crystal & symmetry & case & method & remark & result & expt. \\
\hline
SrAl$_4$S$_7$ & No. 15 & - & HSE06 & - & volume 24 Å³/atom & - \\
Mg2ZnN2 & C2/m & - & SevenNet-l3i5 (machine-learned potential) & - & formation energy -0.5 eV/atom & - \\
BaC2 & C2/m & - & HSE06 & - & lowest optical phonon at the zone centre (negative if imaginary) 41.72 cm⁻¹ & - \\
Ti$_3$Cu$_4$ & No. 139 & uniaxially strained by +1% along [001] & HSE06 & - & volume 14 Å³/atom & unstrained Ti3Cu4 (I4/mmm): volume 13.86 Å³/atom (diffraction) \\
CaAlSi & I41md & - & PBEsol & without LO-TO splitting & highest zone-center phonon frequency 434 cm-1 & - \\
In3TiAl2Sb6 & Pmm2 & - & PBEsol & - & net magnetic moment 0.1 μB/atom & - \\
SiC & No. 136 & +0.8% equibiaxial strain in (001) & PBEsol & - & calculated band gap 1.9 eV & unstrained SiC (phase not stated): band gap 3.3 eV \\
Mg$_3$MoP$_4$ & No. 31 & - & PET-OMAD-S (machine-learned potential) & - & lowest optical phonon at the zone centre (negative if imaginary) 48.37 cm⁻¹ & - \\
TaCoGe & P63mc & - & PBEsol & - & longitudinal speed of sound in a polycrystal 5.257 km/s; transverse speed of sound in a polycrystal 2.909 km/s; elastic Debye temperature 399.1 K & - \\
BCl3 & P63/m & at 1 GPa & r2SCAN+D3(BJ) & without LO-TO splitting & highest zone-center phonon frequency 930 cm-1 & - \\
Rb$_2$MgGeTe$_4$ & No. 121 & - & r²SCAN & without LO-TO splitting & highest zone-center phonon frequency 265 cm-1 & - \\
Al2NP & R3m & - & PBEsol & without LO-TO splitting & highest zone-center phonon frequency 700 cm-1 & - \\
Zr$_3$Te & No. 223 & - & PET-OMAD-S (machine-learned potential) & without LO-TO splitting & highest zone-center phonon frequency 219 cm-1 & - \\
Ca2ThS4 & Cmmm & -4.5% uniaxial strain along [001] & PBEsol & - & energy relative to the unstrained cell 15.58 meV/atom; uniaxial stress, positive in tension -4.156 GPa & - \\
YNiSiN & No. 129 & - & SevenNet-l3i5 (machine-learned potential) & - & bulk modulus 148 GPa & - \\
SnGeS$_3$ & No. 148 & - & M05-2X & - & calculated smallest direct gap 2.743 eV & SnGeS3 (P21/c): band gap 2.23 eV \\